Computed values

orthorhombic zinc monoarsenide, -1.6% strain applied along the [010] axis by GGA-PBEsol -> lowest zone-center optical phonon frequency (negative if imaginary) 49.09 cm-1, directionally averaged lattice thermal conductivity κ_L at 300 K 2.782 W/(m K), κ_l,avg (300 K, no isotope scattering) 2.793 W/(m K) [experimental value: unstrained ZnAs (Pbca): thermal conductivity 2 W/(m K) (295 K, total conductivity measured at 2-400 K)]
YZnCuSi2 (I-4m2) by PET-OMAD-S (machine-learned potential) -> lowest zone-center optical phonon frequency (negative if imaginary) 68.13 cm-1